Simulation summary

formula, symmetry, system, experiment, method, result
rock-salt RbI, Fm-3m, -, "Poisson's ratio = 0.309 (298.15 K), longitudinal speed of sound = 2.231 km/s (NaCl structure, polycrystal, derived from elastic constants and density, VRH average), transverse speed of sound = 1.2 km/s (at 298 K), Debye temperature = 107.8 K (NaCl structure, 0 K, from elastic constants, low-temperature limit)", DFT-PBEsol, "Poisson's ratio (Hill) 0.294; speed of sound (longitudinal, polycrystalline) 2.236 km/s; transverse sound velocity vt of the polycrystalline aggregate 1.208 km/s; θD from the mean sound velocity 110.0 K"
NaCl-type barium sulfide, -, "biaxial ε∥ = +1%, (001) plane", -, DFT-PBEsol, "Poisson's ratio (Hill) 0.251; speed of sound (longitudinal, polycrystalline) 4.223 km/s; transverse sound velocity vt of the polycrystalline aggregate 2.436 km/s; θD from the mean sound velocity 252.5 K"
LiZnN, F-43m, -, -, DFT-PBEsol, "Poisson's ratio (Hill) 0.204; speed of sound (longitudinal, polycrystalline) 7.076 km/s; transverse sound velocity vt of the polycrystalline aggregate 4.314 km/s; θD from the mean sound velocity 668.4 K"
zinc telluride (ZnTe), -, -, "Poisson's ratio = 0.3 (isotropic average of measured elastic constants), longitudinal speed of sound = 3.8 km/s (298 K), Debye temperature = 225.3 K (from elastic constants, ultrasonic elastic constants at low temperature)", DFT-PBEsol, "Poisson's ratio (Hill) 0.299; speed of sound (longitudinal, polycrystalline) 3.828 km/s; transverse sound velocity vt of the polycrystalline aggregate 2.050 km/s; θD from the mean sound velocity 224.8 K"
pyrite-type palladium diarsenide, -, -, -, DFT-PBEsol, "Poisson's ratio (Hill) 0.314; speed of sound (longitudinal, polycrystalline) 5.064 km/s; transverse sound velocity vt of the polycrystalline aggregate 2.636 km/s; θD from the mean sound velocity 335.2 K"
NaCl-type barium selenide, -, -, -, DFT-PBEsol, "Poisson's ratio (Hill) 0.263; speed of sound (longitudinal, polycrystalline) 3.731 km/s; transverse sound velocity vt of the polycrystalline aggregate 2.117 km/s; θD from the mean sound velocity 213.7 K"
NaCl-type hafnium carbide, -, -, "Poisson's ratio = 0.18 (298 K), Debye temperature = 549 K (calorimetric, per gram-atom basis, average or preferred value, low-temperature heat capacity)", PET-OMAD-S (machine-learned potential), "Poisson's ratio (Hill) 0.215; speed of sound (longitudinal, polycrystalline) 5.841 km/s; transverse sound velocity vt of the polycrystalline aggregate 3.520 km/s; θD from the mean sound velocity 502.8 K"
Ta₂CoNi, "Pmmm, #47", -, -, DFT-PBEsol, "Poisson's ratio (Hill) 0.384; speed of sound (longitudinal, polycrystalline) 4.649 km/s; transverse sound velocity vt of the polycrystalline aggregate 2.015 km/s; θD from the mean sound velocity 282.9 K"
rock salt barium telluride, "Fm-3m, #225", -, -, PET-OMAD-S (machine-learned potential), "Poisson's ratio (Hill) 0.278; speed of sound (longitudinal, polycrystalline) 3.114 km/s; transverse sound velocity vt of the polycrystalline aggregate 1.728 km/s; θD from the mean sound velocity 165.0 K"
zinc-blende ZnSe, F-43m, -, "Poisson's ratio = 0.28 (sphalerite, CVD material), longitudinal speed of sound = 4.58 km/s, transverse speed of sound = 2.46 km/s, Debye temperature = 278.5 K (from elastic constants, ultrasonic elastic constants at low temperature)", DFT-PBEsol, "Poisson's ratio (Hill) 0.309; speed of sound (longitudinal, polycrystalline) 4.402 km/s; transverse sound velocity vt of the polycrystalline aggregate 2.313 km/s; θD from the mean sound velocity 273.5 K"
half-Heusler magnesium silver antimonide, -, -, -, PET-OMAD-S (machine-learned potential), Poisson's ratio (Hill) 0.386
antifluorite potassium sulfide, -, external pressure of 6 GPa, -, DFT-PBEsol, "Poisson's ratio (Hill) 0.412; speed of sound (longitudinal, polycrystalline) 4.958 km/s; transverse sound velocity vt of the polycrystalline aggregate 1.914 km/s; θD from the mean sound velocity 215.6 K"
yttrium phosphide (YP), "Fm-3m, #225", -, -, PET-OMAD-S (machine-learned potential), "Poisson's ratio (Hill) 0.245; speed of sound (longitudinal, polycrystalline) 6.125 km/s; transverse sound velocity vt of the polycrystalline aggregate 3.561 km/s; θD from the mean sound velocity 419.9 K"
sodium oxide (Na₂O), "Fm-3m, #225", external pressure of 2.5 GPa, -, DFT-PBEsol, "Poisson's ratio (Hill) 0.252; speed of sound (longitudinal, polycrystalline) 6.484 km/s; transverse sound velocity vt of the polycrystalline aggregate 3.736 km/s; θD from the mean sound velocity 519.3 K"
rock-salt SrO, Fm-3m, at 12 GPa, "SrO (cubic, Fm-3m) at ambient pressure: Poisson's ratio = 0.21 (293 K, polycrystal average from single-crystal data); SrO (rock salt, Fm-3m) at ambient pressure: longitudinal speed of sound = 5.77 km/s (polycrystal), transverse speed of sound = 3.423 km/s (single crystal, 298 K, Hill average from single-crystal constants, ultrasonic pulse), Debye temperature = 438.1 K (298 K, from elastic constants, Hill average of single-crystal elastic constants, ultrasonic pulse)", DFT-PBE, "Poisson's ratio (Hill) 0.283; speed of sound (longitudinal, polycrystalline) 6.441 km/s; transverse sound velocity vt of the polycrystalline aggregate 3.541 km/s; θD from the mean sound velocity 469.3 K"
Ta3VC2, P3m1, -, -, DFT-PBEsol, "Poisson's ratio (Hill) 0.273; speed of sound (longitudinal, polycrystalline) 5.796 km/s; transverse sound velocity vt of the polycrystalline aggregate 3.241 km/s; θD from the mean sound velocity 457.8 K"
AuCu3-type YSn₃, "Pm-3m, #221", -, Debye temperature = 210 K (calorimetric), DFT-PBEsol, "Poisson's ratio (Hill) 0.353; speed of sound (longitudinal, polycrystalline) 3.564 km/s; transverse sound velocity vt of the polycrystalline aggregate 1.698 km/s; θD from the mean sound velocity 194.3 K"
zinc-blende CdS, F-43m, -, "CdS (P63mc): transverse speed of sound = 1.76 km/s, Debye temperature = 210 K (300 K); CdS (hexagonal, P63mc): Poisson's ratio = 0.38 (polycrystal, 293 K); CdS (wurtzite, P63mc): longitudinal speed of sound = 4.24 km/s", DFT-PBE, "Poisson's ratio (Hill) 0.353; speed of sound (longitudinal, polycrystalline) 4.088 km/s; transverse sound velocity vt of the polycrystalline aggregate 1.948 km/s; θD from the mean sound velocity 219.8 K"
half-Heusler LiInGe, -, -, -, DFT-PBEsol, "Poisson's ratio (Hill) 0.198; speed of sound (longitudinal, polycrystalline) 4.333 km/s; transverse sound velocity vt of the polycrystalline aggregate 2.660 km/s; θD from the mean sound velocity 318.2 K"
antifluorite potassium selenide, "Fm-3m, #225", -, -, vdW-DF-C09, "Poisson's ratio (Hill) 0.311; speed of sound (longitudinal, polycrystalline) 3.542 km/s; transverse sound velocity vt of the polycrystalline aggregate 1.855 km/s; θD from the mean sound velocity 186.3 K"
WTaGe₂Si₂, "P4mm, #99", -, -, DFT-PBEsol, "Poisson's ratio (Hill) 0.180; speed of sound (longitudinal, polycrystalline) 6.134 km/s; transverse sound velocity vt of the polycrystalline aggregate 3.832 km/s; θD from the mean sound velocity 514.3 K"
zinc-blende CdTe, F-43m, -0.5% biaxial strain in the (110) plane, "unstrained CdTe (zincblende, F-43m): Poisson's ratio = 0.41, longitudinal speed of sound = 3.35 km/s, transverse speed of sound = 1.7 km/s (300 K), Debye temperature = 160 K (calorimetric, low-temperature limit)", DFT-PBEsol, "Poisson's ratio (Hill) 0.352; speed of sound (longitudinal, polycrystalline) 3.247 km/s; transverse sound velocity vt of the polycrystalline aggregate 1.550 km/s; θD from the mean sound velocity 159.9 K"
gallium antimonide (GaSb), -, external pressure of 4 GPa, "GaSb (F-43m) at ambient pressure: longitudinal speed of sound = 4.3 km/s, transverse speed of sound = 2.52 km/s, Debye temperature = 265 K (bulk value); GaSb (sphalerite, F-43m) at ambient pressure: Poisson's ratio = 0.3", DFT-PBEsol, "Poisson's ratio (Hill) 0.296; speed of sound (longitudinal, polycrystalline) 4.386 km/s; transverse sound velocity vt of the polycrystalline aggregate 2.360 km/s; θD from the mean sound velocity 262.5 K"
W2IrPt, Pmm2, -, -, DFT-r2SCAN, "Poisson's ratio (Hill) 0.263; speed of sound (longitudinal, polycrystalline) 5.349 km/s; transverse sound velocity vt of the polycrystalline aggregate 3.032 km/s; θD from the mean sound velocity 406.7 K"